crystal	space group	system	expt.	theory	calculated VBM–CBM gap [eV]
HfZrCl8	P2, monoclinic	-	-	HSE06 hybrid DFT	4.89
(0001) InGaO3 surface	R-3, rhombohedral	18.8 Å thick	bulk InGaO3 (β-Ga2O3 type, C2/m): band gap 3.3 eV (approximate)	HSE06@PBE	3.27
In2Ga2AlAs5	Cm	(010) surface, 8.2 Å film	-	HSE06@PBE	1.67
NaYS2 (sodium yttrium sulfide)	R-3m, rhombohedral	(11-20) surface plane, 9.8 Å thick	NaYS2 (R-3m): optical gap 4.01 eV (at room temperature, from photoluminescence excitation spectra, on an Eu-doped single crystal)	HSE06@PBE	3.04
(11-20) AuCuSn2 surface	P-3m1, trigonal	4.3 Å thick	-	DFT (PBEsol)	0.00
cubic sodium tantalate	-	-	NaTaO3 (perovskite, Pnma): band gap 4.0 eV (powder, solid-state synthesis at 850 °C)	TPSS	2.33
SnPbSi2S6	R3, rhombohedral	-	-	SCAN	1.28
(1 0 0) Sb2POCl surface	P4/nmm, tetragonal	3.9 Å thick	-	DFT (PBE)	0.77
CsCl-type thallium iodide	Pm-3m, cubic	-	TlI (Cmcm): band gap 2.79 eV	SCAN	1.98
wurtzite aluminum nitride	P63mc, hexagonal	-	band gap 6.2 eV (wurtzite, 300 K, direct)	HSE06@PBE	5.47
ZnCdP4	F222	-	-	HSE03	1.52
GaAl2PAs2	Imm2	(010) surface, 12.0 Å film	-	HSE06 hybrid DFT	1.78
ScNbN2Br2	Pmm2	-	-	LAK	1.31
In3Ga2Al3P3N5	Cm, monoclinic	-	-	DFT (PBEsol)	0.00
Li2TaNbO6	R-3, rhombohedral	-	-	HSE06@PBE	4.73
(11-20) Al2NP surface	P3m1, trigonal	3.5 Å thick	-	HSE06 hybrid DFT	3.57